Calculated properties

Vashishta (force field) predicts that orthorhombic tridymite (SiO2) (C2221, #20) has a mean atomic volume of 14 Å³/atom. Experiment gives SiO2 (C2221) a volume of 15.08 Å³/atom (diffraction).
PET-OMAD-S (machine-learned potential) gives rock-salt CsCl (Fm-3m, #225) (+2% (001) biaxial strain) a mean atomic volume of 42 Å³/atom. Experiment gives unstrained CsCl (Fm-3m) a volume of 43.24 Å³/atom (diffraction).
PET-MAD-S 1.6 (machine-learned potential) predicts that orthorhombic Nb2O5 (Pbam, #55) (under 10 GPa pressure) has a mean atomic volume of 12 Å³/atom. Experimentally, Nb2O5 (C2/c) at ambient pressure has a volume of 11.91 Å³/atom (diffraction).
DFT-r2SCAN gives SiSn (P63mc) a mean atomic volume of 27 Å³/atom.